DFT results

Task: estimate the DFT (PBEsol) result for CuAu3 in Pm-3m.
Answer: Poisson's ratio (Voigt–Reuss–Hill average) 0.401, polycrystalline longitudinal sound velocity 3.587 km s⁻¹, transverse elastic wave velocity in the polycrystal 1.459 km s⁻¹ and Debye temperature from elastic constants 195.3 K

Q: What does DFT (PBEsol) give for Nowotny–Juza ZnLiAs?
A: The Poisson's ratio (Voigt–Reuss–Hill average) is 0.207, the polycrystalline longitudinal sound velocity is 4.978 km s⁻¹, the transverse elastic wave velocity in the polycrystal is 3.027 km s⁻¹ and the Debye temperature from elastic constants is 387.4 K.

Task: estimate the DFT (r2SCAN) result for BN in F-43m.
Answer: Poisson's ratio (Voigt–Reuss–Hill average) 0.117, Vickers hardness predicted by an empirical model 61.03 GPa, polycrystalline longitudinal sound velocity 16.29 km s⁻¹, transverse elastic wave velocity in the polycrystal 10.73 km s⁻¹ and Debye temperature from elastic constants 1939 K
In the lab, it shows a Poisson's ratio of 0.15 (cubic), a Knoop hardness of 4700 kgf/mm² (cubic, HK 50), a longitudinal speed of sound of 16420 m/s, or 16.42 km/s (zincblende, orientational average, from measured elastic moduli), a transverse speed of sound of 11200 m/s, or 11.2 km/s (zinc blende, orientational average, inelastic X-ray scattering) and a Debye temperature of 1860 K (calorimetric, T→0 limit from published cryogenic heat capacities).

Task: estimate the DFT (PBE) result for ordered Sn0.5Si0.5O2 in F-43m.
Answer: Poisson's ratio (Voigt–Reuss–Hill average) 0.400, polycrystalline longitudinal sound velocity 7.228 km s⁻¹, transverse elastic wave velocity in the polycrystal 2.947 km s⁻¹ and Debye temperature from elastic constants 350.3 K

Q: What does vdW-DF-cx give for elpasolite Rb2NaYF6 in Fm-3m?
A: The Poisson's ratio (Voigt–Reuss–Hill average) is 0.245, the polycrystalline longitudinal sound velocity is 4.226 km s⁻¹, the transverse elastic wave velocity in the polycrystal is 2.455 km s⁻¹ and the Debye temperature from elastic constants is 310.4 K.

Q: What does MACE-MPA-0 (machine-learned potential) give for B2 TiZn in Pm-3m (started as Pmma)?
A: The Poisson's ratio (Voigt–Reuss–Hill average) is 0.286.

Task: estimate the DFT (PBE) result for Cs2HfCl6 in Fm-3m.
Answer: Poisson's ratio (Voigt–Reuss–Hill average) 0.283, polycrystalline longitudinal sound velocity 1.976 km s⁻¹, transverse elastic wave velocity in the polycrystal 1.087 km s⁻¹ and Debye temperature from elastic constants 110.7 K

Q: What does DFT (PBE) give for Ag2Na in Fd-3m (2.5 GPa)?
A: The Poisson's ratio (Voigt–Reuss–Hill average) is 0.303, the polycrystalline longitudinal sound velocity is 3.866 km s⁻¹, the transverse elastic wave velocity in the polycrystal is 2.055 km s⁻¹ and the Debye temperature from elastic constants is 249.8 K.
In the lab, Ag2Na (Fd-3m) at ambient pressure shows a Debye temperature of 233 K (polycrystal, calorimetric, low-temperature heat capacity).

Q: What does DFT (PBEsol) give for In4CdMgO8 in F-43m?
A: The Poisson's ratio (Voigt–Reuss–Hill average) is 0.338, the polycrystalline longitudinal sound velocity is 5.711 km s⁻¹, the transverse elastic wave velocity in the polycrystal is 2.824 km s⁻¹ and the Debye temperature from elastic constants is 397.2 K.

Q: What does DFT (PBEsol) give for FeSi-type RuSi?
A: The Poisson's ratio (Voigt–Reuss–Hill average) is 0.294, the polycrystalline longitudinal sound velocity is 6.721 km s⁻¹, the transverse elastic wave velocity in the polycrystal is 3.627 km s⁻¹ and the Debye temperature from elastic constants is 513.4 K.

Task: estimate the DFT (PBE) result for rock salt NaCl in Fm-3m.
Answer: Poisson's ratio (Voigt–Reuss–Hill average) 0.249, polycrystalline longitudinal sound velocity 4.508 km s⁻¹, transverse elastic wave velocity in the polycrystal 2.607 km s⁻¹ and Debye temperature from elastic constants 302.5 K
In the lab, it shows a Poisson's ratio of 0.25 (cubic, polycrystal, 293 K), a longitudinal speed of sound of 4550 m/s, or 4.55 km/s (halite), a transverse speed of sound of 2.65 km/s (halite) and a Debye temperature of 320 K (from elastic constants).

Q: What does DFT (PBE) give for cubic BaTiO3 in Pm-3m?
A: The Poisson's ratio (Voigt–Reuss–Hill average) is 0.234, the polycrystalline longitudinal sound velocity is 7.180 km s⁻¹, the transverse elastic wave velocity in the polycrystal is 4.232 km s⁻¹ and the Debye temperature from elastic constants is 592.8 K.
When BaTiO3 (P4mm) is measured, the Poisson's ratio is 0.325 (298 K), the longitudinal speed of sound is 5.65 km/s (293 K, sample density 5.5 g/cm3) and the transverse speed of sound is 2.9 km/s.